compound; symmetry; case; functional; remark; volume [Å³ per atom]; experiment
W₂Pt₃; I4/mmm, no. 139; -; PBEsol; -; 15; -
Bi2Sc2AlN5; R3m; -; PBEsol; -; 13; -
TeSeO₆; R3̄, no. 148; under uniaxial strain of +2.4% in the [0001] direction; PBEsol; -; 11; -
CdZnSeTe; R3m, no. 160; +1.6% biaxial strain parallel to (101̄0); LDA; -; 28; -
Ca2SeH2; P-3m1; -; r2SCAN; -; 19; -
CsRb₂YI₆; R3, no. 146; -; rev-vdW-DF2; -; 52; -
WSTe; R3m, no. 160; -1% biaxial strain parallel to (0001); rev-vdW-DF2; -; 21; -
Zn₃Cu; P6₃/mmc, no. 194; -; LDA; -; 13; -
BaCaIrAgN; Imma, no. 74; -1% biaxial strain parallel to (001); PBEsol; -; 21; -
ordered W₀.₆Mo₀.₄C; P6̄m2, no. 187; -; PBEsol; -; 10; -
PdCu4; I4/m; -; MS-B86bl; -; 12; PdCu4 (P42/m): volume = 12.44 Å³/atom (diffraction)
Sn₆Se₂Te₃S; C2, no. 5; -; r2SCAN+SOC; doubtful: the cells may differ in a second way, such as a distortion that only some of them made, so their differences needn't come from the stated change; 30; -
Y₂ScNa₃O₆; C2/m, no. 12; -; MACE-MPA-0 (machine-learned potential); -; 14; -
Ta3P5; Cmcm; -; TM; -; 18; -
β-tungsten; -; +1.5% biaxial strain parallel to (001); AM05; -; 16; unstrained W (Pm-3n): volume = 16.42 Å³/atom (diffraction)
Rh4Ni; C2/m; -; r2SCAN; doubtful; 13; -
Au3TaS3Te; R3m; -; PET-MAD-S 1.6 (machine-learned potential); -; 26; -
Pb₂Zn₂S₃Se; R3m, no. 160; -; HSE06; -; 27; -
Sr₂SiGeO₆; P2₁, no. 4; -; rigid-ion Morse (force field); -; 16; -
GeSi₂; P3̄m1, no. 164; -; PET-OMat-S (machine-learned potential); -; 21; -
Hf₃SnS₈; P2, no. 3; -; MACE-MPA-0 (machine-learned potential); -; 22; -
Mg₂ZnO₃; P4/nmm, no. 129; under uniaxial strain of +1.5% in the [100] direction; rigid-ion Morse (force field); -; 9; -
CdHg₅Se₂Te₄; Cm, no. 8; pressurized to 2 GPa; PBEsol; -; 31; -
Ag₃In₂GaO₆; C2/m, no. 12; -; PBEsol; -; 14; -